Simulation summary

* TiGeS2Se2, sheet, on the lattice of SnGeS2Se2: revPBE (remark: doubtful) DOS within ~0.2 eV of E<sub>F</sub> 0.297 states/eV per atom
* WMo2ReS8 (Pmm2, No. 25), +2% uniaxial strain along [100]: r2SCAN+D3(BJ) atomic volume 18.0 Å3/atom
* TiNb<sub>2</sub>Mo<sub>5</sub> (Cm): MACE-MPA-0 (machine-learned potential) G<sub>H</sub> 80.14 GPa, Hill Young's modulus E<sub>H</sub> 217.4 GPa, Poisson's ratio ν<sub>H</sub> in the Hill approximation 0.357, v<sub>L</sub> (polycrystal) 6.299 km s⁻¹, S-wave velocity of the polycrystalline material 2.972 km s⁻¹, θ<sub>D</sub> from the mean sound velocity 392.6 K
* ordered W<sub>0.5</sub>Mo<sub>0.5</sub>S<sub>0.25</sub>Te<sub>1.75</sub> (Pm), uniaxially strained by -1% along [100]: LDA (remark: doubtful) electron band mass 0.53 m_e
* SnSSe (R3m), +0.8% uniaxial strain along [1-100]: GGA-PBEsol computed band gap E<sub>g</sub> 0.42 eV [measured: SnSSe (alloy, P-3m1): band gap 1.59 eV (nanostructure, diffuse reflectance)]
* TlBi2 (P6/mmm): GGA-PBE single-crystal elastic constant C13 17.59 GPa, single-crystal elastic constant C33 67.44 GPa, single-crystal elastic constant C44 11.88 GPa, unscreened plasma energy averaged over polarisation directions 7.256 eV, in-plane Drude plasma frequency 6.720 eV, Drude plasma energy ħω_p along the c axis 8.224 eV
* gallium(II) sulfide, isolated sheet: GGA-PBE ionization potential 6.24 eV
* NaSb<sub>2</sub>NbO<sub>6</sub> (P4mm): HSE06@PBE computed band gap E<sub>g</sub> 1.74 eV
* BaPbHf<sub>2</sub>O<sub>6</sub> (P4/mmm), (001) in-plane biaxial strain of -2%: GGA-PBE (remark: doubtful) hole effective mass (harmonic mean over directions) 1.461 m_e
* anatase-type tin dioxide (I4<sub>1</sub>/amd), uniaxially strained by -2% along [110]: GGA-PBEsol atomic volume 13.7 Å3/atom [measured: unstrained SnO2 (P42/mnm): volume 11.92 Å³/atom (diffraction)]
* Sn<sub>3</sub>SO<sub>6</sub> (Cmcm), at the lattice parameters of Pb<sub>3</sub>SO<sub>6</sub>: r2SCAN+rVV10 (remark: doubtful) hole effective mass (harmonic mean over directions) 4.680 m_e
* Mn<sub>2</sub>Fe<sub>3</sub>PtNi<sub>4</sub> (P4mm): GGA-PBE atomic volume 12.3 Å3/atom
* TiGe<sub>3</sub>O<sub>8</sub> (C2/m), (010) in-plane biaxial strain of -1%: rigid-ion Morse (force field) atomic volume 9.5 Å3/atom
* AlVC<sub>2</sub> (P3m1), (0001) in-plane biaxial strain of -1%: TPSS computed band gap E<sub>g</sub> 0.00 eV
* SrPbTiSnSe<sub>6</sub> (F-43m): GGA-PBE ρ 5.580 g/cc, mean NN distance 2.760 Å, cell length a 10.36 Å, mean distance d<sub>avg</sub> of the 2 nearest atoms from the Se site 2.591 Å
* BaPI (Cc), +2.4% biaxial strain in (010), no Poisson relaxation: GLLB-SC computed smallest valence-to-conduction band gap at the same k-point 1.182 eV